First-principles data

According to DFT-r2SCAN, orthorhombic Hf$_{3}$ZrTi$_{2}$Au$_{3}$Cu$_{3}$ (Cmm2) (uniaxial strain ε = -1.2% along [001]) has a N(E) within ~0.4 eV of E$_{F}$ of 0.517 states/eV per atom, a ΔE vs. the undeformed cell of 1.035 meV/atom and a uniaxial normal stress (compression negative) of -1.510 GPa.
At the r2SCAN+D3(BJ) level, monoclinic K$_{2}$ThCu$_{2}$S$_{4}$ (C2/m) (+1.5% isotropic strain within the (100) plane) shows a theoretical bandgap of 1.41 eV. In the lab, unstrained K2ThCu2S4 (C2/m) shows a band gap of 2.17 eV (optical measurement).
According to PET-OMAD-S (machine-learned potential), pyrite palladium diselenide (at p = 16 GPa) (remark: without LO-TO splitting) has a highest Γ-point phonon frequency of 253 cm-1. Experiment gives PdSe2 (orthorhombic puckered pentagonal layered, Pbca) at ambient pressure a highest zone-centre phonon of 271.5 cm⁻¹ (300 K, Raman).
At the PET-MAD-S 1.6 (machine-learned potential) level, rhombohedral Hg$_{7}$Se$_{3}$Te$_{4}$ (R3m) shows a V/N of 33.0 A^3/atom.
At the DFT (LDA) level, tetragonal Ga$_{2}$SbS$_{4}$ (I4/m) shows a theoretical bandgap of 0.00 eV.
According to DFT-PBEsol, tetragonal Sc$_{6}$CoNi$_{3}$Zn$_{2}$ (I4mm) (biaxially strained by +1.6% in the (001) plane, cell otherwise fixed) has a N(E) within ~0.4 eV of E$_{F}$ of 0.710 states/eV per atom, a ΔE vs. the undeformed cell of 6.271 meV/atom and a mean biaxial stress (tension positive) of 3.797 GPa.
At the HSE12s level, cubic PtCu$_{2}$ (Fm$\bar{3}$m) (same cell size and shape as PtAl$_{2}$) shows a softest optical mode frequency at q = 0 (negative if unstable) of 148.8 cm-1.
According to SevenNet-l3i5 (machine-learned potential), SnGeSiO6 (P312) (-1.5% biaxial strain in the (0001) plane) has a ΔE vs. the undeformed cell of 6.109 meV/atom and a mean biaxial stress (tension positive) of -6.689 GPa.
At the PBEsol+DMFT level, orthorhombic iron palladium (Fddd) shows a maximum long-time d-shell magnetic moment in the paramagnetic phase of 2.768 μ_B and a maximum equal-time d-shell moment of 2.907 μ_B.
According to DFT-HSE06, hexagonal ZrRu$_{6}$P$_{4}$ (P$\bar{6}$m2) has a theoretical bandgap of 0.00 eV.
At the DFT-HSE06 level, Ta3As (Pm-3n) (on the lattice of V3As) shows a theoretical bandgap of 0.00 eV.
According to DFT (LDA), tetragonal SrAuCuGe$_{2}$ (I$\bar{4}$m2) (+1.5% isotropic strain within the (001) plane) has a V/N of 19.3 A^3/atom.
At the DFT-PBEsol level, rhombohedral PdRuF$_{6}$ (R$\bar{3}$) (+1% isotropic strain within the (0001) plane) shows a ΔE vs. the undeformed cell of 0.353 meV/atom and a mean biaxial stress (tension positive) of 0.392 GPa.
According to DFT-HSE06, orthorhombic NbAu$_{3}$ (Pmmn) has an E$_{form}$ of -0.05 eV/atom.
At the MACE-MPA-0 (machine-learned potential) level, Cs2BeO2 (I4/mmm) shows a V/N of 25.8 A^3/atom.
According to DFT-HSE06, Ba3SrNb2O9 (P-3m1) (+3% uniaxial strain along [11-20], other dimensions held) has a theoretical direct gap E$_{g}$,dir of 4.386 eV.